## Ta-Pd compound TaPd2 in Immm, No. 71, -1.5% uniaxial strain along [001]
OFR2 results
volume: 15.2 Å³ per atom
experiment: unstrained TaPd2 (Immm): volume = 15.36 Å³/atom (diffraction)